BaAl₂PtSi (barium aluminum platinum silicide) (I4mm, no. 107) / optB86b-vdW / volume 20.9 Å³/atom
Ta₂Nb₂CN (P3m1, no. 156), (112̄0) biaxial strain, ε = -1% / r²SCAN / volume 13.6 Å³/atom
La₂O₃ (lanthanum oxide) (R3̄, no. 148) / r²SCAN / calculated band gap 4.06 eV [measured: La2O3 (P-3m1): band gap 6.0 eV]
Hf₃Si₂ (hafnium silicide) (P4/mbm, no. 127), (001) biaxial strain, ε = +0.5% / vdW-DF-cx / volume 17.8 Å³/atom
ZrRu₃B (zirconium ruthenium boride) (Pm3̄m, no. 221) / HISS+SOC / Poisson's ratio (Hill average) 0.230 / longitudinal speed of sound in a polycrystal 7.262 km/s / transverse speed of sound in a polycrystal 4.303 km/s / elastic Debye temperature 596.3 K
Sc-Pd-Mg compound ScPd₂Mg₂ (P3̄m1, no. 164), at the lattice parameters of ScPd₂In₂ / r²SCAN / resistivity times mean free path, ρλ (along c) 10.54 10⁻¹⁶ Ω m²
Au-In-Sn compound AuInSn (P4₂/mmc, no. 131) / PBEsol / resistivity times mean free path, ρλ (along c) 13.77 10⁻¹⁶ Ω m² / energy relative to the F-43m structure -0.85 meV/atom
Ta-Co compound Ta₂Co (I4/mcm, no. 140), (110) biaxial strain, ε = -1% / HSE06 (remark: without LO-TO splitting) / highest zone-center phonon 341 cm-1
AuB₄ (gold boride) (R3̄m, no. 166) / MACE-MPA-0 (machine-learned potential) / formation energy 0.34 eV/atom
Zr₂NbVN₄ (zirconium niobium vanadium nitride) (P3m1, no. 156) / PBEsol / formation energy -1.48 eV/atom
MgZn₄S₃Te₂ (R3m, no. 160) / HSE06 / calculated smallest direct gap 1.273 eV / hole mass (harmonic mean over directions) 0.396 m_e
CsAgSnCl₆ (cesium silver tin chloride) (P312, no. 149), under +4.5% shear between [112̄0] and [11̄00] / SOGGA11 / calculated band gap 1.93 eV
Ag₂InGaSeTe₃ (P1, no. 1) / HSE06 / highest zone-centre vibration of the computed cell 222.0 cm⁻¹ / energy of mixing from Ag2In2SeTe3 and Ag2Ga2SeTe3 in the C2 structure 1.109 meV/atom
Ag2GaTlO4 (P-3m1) / r²SCAN / density of states within about 0.2 eV of the Fermi level 0.180 states/eV per atom
ScTe2 (P-1) / HSE06 / volume 30.8 Å³/atom
TlK₄CuO₂S (P4/mmm, no. 123) / HISS+SOC / calculated smallest direct gap 2.508 eV / hole mass (harmonic mean over directions) 0.544 m_e / shear modulus (Hill average) 11.62 GPa / Young's modulus (Hill average) 30.91 GPa / elastic constant C11 52.06 GPa / elastic constant C12 7.73 GPa
Ba₂Mg₂Se₃S (Pmm2, no. 25) / HSE06 / mean distance from Se to its nearest neighbour 2.603 Å
Sc-Pd-Ag compound Sc₂PdAg (Fm3̄m, no. 225) / PBEsol+DMFT / largest lasting moment of a d shell in the paramagnet 0.000 μB / largest instantaneous moment of a d shell 0.741 μB / mass enhancement of the quasiparticles 1.004
Na₂BaP₂ (sodium barium phosphide) (I4/mmm, no. 139) / vdW-DF3-opt2 / calculated band gap 0.00 eV
Cs-Li-Bi compound CsLi₂Bi (Pmmn, no. 59) / PET-MAD-S 1.6 (machine-learned potential) / bulk modulus 15 GPa
NbVCo2Sb2 (P-4m2) / MACE-MPA-0 (machine-learned potential) / formation energy -0.22 eV/atom
ScAuO2 (P63/mmc), +0.5% biaxial strain in the (0001) plane / PBEsol / calculated smallest direct gap 1.950 eV
B₂NP (R3m, no. 160), (0001) biaxial strain, ε = -0.75% / r²SCAN / volume 8.6 Å³/atom
AgSn2Te3 (Immm), +1% uniaxial strain along [010] / AM05 / density of states within about 0.2 eV of the Fermi level 0.401 states/eV per atom
ordered Mg₀.₇₅Zn₀.₂₅O (C2/m, no. 12), (100) biaxial strain, ε = +0.75% / PBEsol / calculated band gap 3.11 eV
Ti₂PtNiCu₂Al₂ (P4̄m2, no. 115) / r²SCAN / resistivity at 300 K 59.9 μΩ cm
Hf2TiTe3H6 (Cm) / r²SCAN / formation energy -0.52 eV/atom
Sn2S3 (R-3m) / SCAN+rVV10 / density of states within about 0.2 eV of the Fermi level 0.233 states/eV per atom
PbZn3S4 (P-43m) / HSE06 / calculated smallest direct gap 2.587 eV
Li₂CaMgBr₄Cl₂ (P1, no. 1), [010] axis strained uniaxially by +2% / MGGAC / calculated smallest direct gap 6.258 eV
Si₃GeS₄Se₄ (P1, no. 1) / HSE06+D3(BJ) / shear modulus (Hill average) 10.83 GPa / Young's modulus (Hill average) 27.35 GPa / highest zone-centre vibration of the computed cell 595.3 cm⁻¹ / energy of mixing from SiSSe and GeSSe in the P21/c structure 0.589 meV/atom / Poisson's ratio (Hill average) 0.263
B2 AlPt / optB88-vdW / calculated band gap 0.00 eV [measured: AlPt (cubic chiral B20 (FeSi type), P213): band gap 0 eV (metallic, no gap)]